Simulation summary

ZnCu (R-3m, no. 166) by MACE-MPA-0 (machine-learned potential) -> formation energy -0.06 eV per atom [experiment: ZnCu (Pm-3m): formation enthalpy -23.9 kJ/mol]